GdIBrCl (Cmc21) | r2SCAN+rVV10 (remark: the magnetic order is undecided) | magnetic moment 1.75 μ_B/atom
SrPd2P2 (I4/mmm), (110) surface | DFT (PBE) | surface formation energy 0.76 J m-2
příbramite (CuSbSe2) | DFT (PBE) | enthalpy of formation -0.21 eV per atom; vs expt.: formation enthalpy = -98.4 kJ/mol (at 298 K, by electromotive force measurements)
PrRh3B2 (P6/mmm, no. 191) | r2SCAN meta-GGA (remark: 4f moments left out) | magnetic moment 0.00 μ_B/atom